Computed values

When a two-dimensional structure of indium(III) sulfide is calculated with PBE+D3, the ionization potential (IP) is 6.78 eV. As measured, SiC (3C, F-43m) has a smallest direct gap of 5.8 eV (X5v-X1c critical point transition, assigned with band calculation, reflectivity). When 4H-silicon carbide (P63mc, #186) (started as P63mc (form 1)) is calculated with GW (G0W0 from PBE), the calculated min. direct gap is 4.323 eV. We ran PBE+U on Ca4GdAu2 (P-1) and found that its a-axis length is 6.834 angstrom, its length of lattice vector b is 7.697 angstrom and its c lattice constant is 9.015 angstrom. When LiPd intermetallic (R-3m, #166) is calculated with DFT (PBEsol), the speed of sound (longitudinal, polycrystalline) is 4.519 km/s, the vt (polycrystal) is 2.321 km/s and the ΘD (elastic) is 325.1 K. When LiBS2 (P3m1) is calculated with DFT-LDA, the a-axis length is 3.287 angstrom, the c lattice constant is 6.127 angstrom, the crystallographic density Dx is 2.371 g/cc and the mean nearest-neighbor separation is 1.946 angstrom. When CuAu-ordered GaAlAs2 (-1% biaxial strain in the (001) plane) is calculated with GFN1-xTB (tight binding), the atomic volume is 22.6 A^3/atom. When W3GeSi5 (Cm, #8) (+3.6% biaxial strain in the (001) plane) is calculated with PET-OMAD-S (machine-learned potential), the atomic volume is 14.4 A^3/atom. When Pd6SiGe2 (P3) (+2.4% biaxial strain in the (0001) plane) is calculated with MACE-MPA-0 (machine-learned potential), the strain-induced change in total energy is 4.335 meV/atom and the average of the two in-plane principal stresses (tension taken as positive) is 1.710 GPa. As measured, unstrained WC (P-6m2) has a volume of 10.32 Å³/atom (diffraction). When alpha-tungsten carbide (-1% biaxial strain in the (0001) plane) is calculated with DFT (PBE), the atomic volume is 10.4 A^3/atom. When cesium hexafluoroarsenate (R-3, #148) is calculated with RPBE, the calculated electronic band gap is 4.37 eV. When GeSi5N8 (I-4, #82) is calculated with GFN1-xTB (tight binding), the frequency of the lowest Γ-point optical mode (negative values denote imaginary frequencies) is 187.2 cm-1. When V2SSe3 (P3m1, #156) is calculated with DFT-LDA, the DOS within ~0.2 eV of EF is 0.791 states/eV per atom, the spin polarization ratio near the Fermi energy is -14.92 % and the maximum site-projected spin moment is 0.484 μB. We ran DFT (PBEsol) on Ge3Si3N8 (Pm, #6) (+1.5% biaxial strain in the (001) plane, other dimensions held) and found that its calculated min. direct gap is 3.066 eV. When Ag2CuSn (Pmn21) is calculated with SCAN, the DOS within ~0.2 eV of EF is 0.243 states/eV per atom. When CsPbBr2Cl (P4/mmm, #123) (+1.6% biaxial strain in the (100) plane, other dimensions held) is calculated with r2SCAN meta-GGA, the mean nearest-neighbor separation is 3.178 angstrom, the minimum distance from Cl to its nearest neighbors is 2.875 angstrom and the d_max from Cl to its first coordination shell is 2.875 angstrom. When SnBi2Se2S (Imm2, #44) (+1% uniaxial strain along [010]) is calculated with PET-OMat-S (machine-learned potential), the strain-induced change in total energy is 1.035 meV/atom and the uniaxial stress (tension positive) is 1.186 GPa.